SnSi2Ge3 in Imm2
functional: SevenNet-l3i5 (machine-learned potential)
enthalpy of formation: 0.03 eV/atom

YGaAl2N4 in C2/m, -0.5% uniaxial strain along [100]
functional: LAK
remark: doubtful: it relaxed to a cell whose proportions differ from the given one's by over 8%
volume per atom: 10.8 Å³/atom

YBa2Cu3O7 in Pmmm, +2% uniaxial strain along [100]
functional: r2SCAN meta-GGA
volume per atom: 13.3 Å³/atom
experimental value: unstrained YBa2Cu3O7 (Pmmm): volume = 13.24 Å³/atom (diffraction)

MgZn$_3$O$_4$ in I$\bar{4}$2m, No. 121, biaxially strained by -0.75% in the (001) plane
functional: DFT (PBE)
energy relative to the unstrained structure: 0.484 meV atom⁻¹
mean in-plane stress (negative in compression): -0.784 GPa

ZrNbWC$_3$ in P3m1, No. 156
functional: r2SCAN meta-GGA
density of states N(E) averaged over approximately E$_F$ ± 0.2 eV: 0.344 states/eV per atom

rhombohedral lanthanum aluminate, under 2 GPa pressure
functional: PET-OMAD-S (machine-learned potential)
relative enthalpy ΔH vs. the Imma polymorph: -0.310 meV atom⁻¹

BaPbHf$_2$O$_6$ in P4/mmm, No. 123
functional: HSE06 hybrid DFT
theoretical lowest direct bandgap: 4.828 eV

MnFe$_2$Co$_9$ in P4/mmm, No. 123
functional: DFT (PBE)
theoretical density: 8.674 g/cc
mean nearest-neighbor separation: 2.495 angstrom
a: 3.544 angstrom
lattice parameter c: 10.62 angstrom
mean bond length between the Co site and its 12 nearest neighbours: 2.505 angstrom

lonsdaleite (C) in P63/mmc, +1.6% biaxial strain in the (0001) plane
functional: GW (G0W0@PBE)
theoretical band gap E$_g$: 4.67 eV
experimental value: unstrained C (diamond, Fd-3m): band gap = 5.47 eV

BaSrZr$_2$O$_6$ in Pmm2, No. 25, uniaxial [010] strain of -1.5%
functional: rigid-ion Morse (force field)
remark: doubtful
volume per atom: 14.4 Å³/atom

perovskite mercury titanate in R$\bar{3}$c, No. 167, uniaxial [1$\bar{1}$00] strain of +2%
functional: AM05
electron band mass: 0.43 mₑ

PbTiO$_2$Te in P4mm, No. 99
functional: SevenNet-l3i5 (machine-learned potential)
bulk modulus B: 67 GPa

Sc$_2$AlBiO$_6$ in R3, No. 146, biaxially strained by +1% in the (0001) plane
functional: PET-MAD-S 1.6 (machine-learned potential)
volume per atom: 11.7 Å³/atom

Cu$_2$GaInSe$_4$ in I$\bar{4}$, No. 82, biaxially strained by -1.2% in the (001) plane
functional: DFT (PBEsol)
volume per atom: 22.5 Å³/atom

Pb$_6$ZnSe$_7$ in R$\bar{3}$m, No. 166, uniaxial [0001] strain of +2.4%
functional: DFT (PBEsol)
average strain perpendicular to the loading direction: -0.893 %

Mn$_2$Co$_4$TlGa in R$\bar{3}$m, No. 166
functional: DFT (PBE)
enthalpy of formation: 0.08 eV/atom

Y$_2$MnO$_4$ in Cmce, No. 64
functional: PBE+U
theoretical E$_g$ sampled on the k-grid (possibly larger than the full-zone gap, set to 0 when less than 0.1 eV): 1.66 eV

Cu$_6$InBi in Pmm2, No. 25, biaxially strained by -1.5% in the (001) plane
functional: DFT-LDA
density of states N(E) averaged over approximately E$_F$ ± 0.2 eV: 0.270 states/eV per atom
energy relative to the unstrained structure: 3.357 meV atom⁻¹
mean in-plane stress (negative in compression): -2.433 GPa

Fe$_3$Co$_2$Ni$_7$ in Pmmm, No. 47
functional: DFT (PBE)
volume per atom: 11.1 Å³/atom

zirconium nitride chloride, 2D sheet
functional: DFT (PBEsol)
lowest optical phonon frequency at Γ (imaginary shown as negative): 122.0 cm⁻¹

GaAlP$_2$ in R3m, No. 160, under 3 GPa pressure
functional: DFT (PBEsol)
volume per atom: 19.6 Å³/atom

Pb$_2$V$_2$Te$_5$ in P$\bar{3}$m1, No. 164
functional: DFT-LDA
density of states N(E) averaged over approximately E$_F$ ± 0.2 eV: 0.871 states/eV per atom
degree of spin polarisation around E$_F$: 92.20 %
largest on-site spin moment: 2.053 Bohr magnetons

AlGa$_5$N$_6$ in P31m, No. 157
functional: DFT (PBE)
theoretical density: 5.498 g/cc
mean nearest-neighbor separation: 1.940 angstrom
a: 5.547 angstrom
lattice parameter c: 5.210 angstrom
mean bond length between the Ga site and its 4 nearest neighbours: 1.970 angstrom

In$_2$Al$_3$AsSb$_4$ in Imm2, No. 44
functional: MACE-MPA-0 (machine-learned potential)
volume per atom: 30.9 Å³/atom

CuAl$_5$ in R$\bar{3}$c, No. 167
functional: EAM (force field)
remark: without LO-TO splitting
maximum zone-center phonon frequency (no LO-TO splitting): 304 cm⁻¹

Mg4Zn3O7 in R-3m, +1.2% biaxial strain in the (0001) plane
functional: r2SCAN meta-GGA
a: 3.029 angstrom
lattice parameter c: 51.00 angstrom
theoretical density: 4.984 g/cc
mean nearest-neighbor separation: 2.124 angstrom
d$_{min}$(Mg–first shell): 2.109 angstrom
maximum first-shell bond length around magnesium: 2.125 angstrom

SnGe$_2$SiO$_8$ in P3, No. 143
functional: DFT (PBEsol)
hole eff. mass (directional harmonic avg.): 2.707 mₑ

SnSiGe$_2$ in Fmm2, No. 42, biaxially strained by +3% in the (001) plane
functional: PET-OMAD-S (machine-learned potential)
energy relative to the unstrained structure: 14.21 meV atom⁻¹
mean in-plane stress (negative in compression): 2.750 GPa

zinc germanium nitride in P3m1, No. 156
functional: DFT (PBEsol)
volume per atom: 11.5 Å³/atom
experimental value: ZnGeN2 (Pna21): volume = 11.40 Å³/atom (diffraction)

HfGeSi$_4$N$_8$ in Pm, No. 6, biaxially strained by -2.4% in the (001) plane
functional: HSE06@PBE
theoretical lowest direct bandgap: 3.927 eV

Al2PAs in P-4m2
functional: PW91
hole eff. mass (directional harmonic avg.): 0.297 mₑ

Os in P63/mmc
functional: PET-OMat-S (machine-learned potential)
volume per atom: 14.4 Å³/atom
experimental value: volume = 13.99 Å³/atom (diffraction)